First-principles data

According to rev-vdW-DF2, Al2Nb3W3 (R32) (remark: doubtful: it includes the strain energy of another functional's geometry) has a formation enthalpy of -0.07 eV/atom.
At the PET-OMAD-S (machine-learned potential) level, BV2 (P-3m1) shows a formation enthalpy of -0.21 eV/atom.
At the DFT (r2SCAN) level, N4NbTa2Ti (I-4m2) shows a formation enthalpy of -1.27 eV/atom.
At the vdW-DF-C09 level, ordered Ta0.5Nb0.5N (P-6m2) shows a formation enthalpy of -1.64 eV/atom.
According to PET-OMat-S (machine-learned potential), CuNbRhRu (P4mm) has a formation enthalpy of -0.18 eV/atom.
According to DFT (PBEsol), antiperovskite CInTi3 (Pm-3m) has a formation enthalpy of -0.63 eV/atom.
According to PW91, Na2F (P-3m1) has a formation enthalpy of -1.75 eV/atom.
According to PET-OMAD-S (machine-learned potential), C3CaMg2N6 (C2/m) has a formation enthalpy of -0.77 eV/atom.
According to DFT (LDA), Mo3N4Zr (P-6m2) (remark: doubtful: it includes the strain energy of another functional's geometry) has a formation enthalpy of -1.15 eV/atom.
According to PET-OMAD-S (machine-learned potential), B2 AlIr (Pm-3m) has a formation enthalpy of -0.92 eV/atom. As measured, AlIr (Pm-3m) has a formation enthalpy of -185.5 kJ/mol (powder, direct synthesis calorimetry).
At the DFT (r2SCAN) level, CsN2 (I4/mmm) shows a formation enthalpy of -0.23 eV/atom.
At the DFT (r2SCAN) level, MoSi2-type Ni2Ta shows a formation enthalpy of -0.32 eV/atom.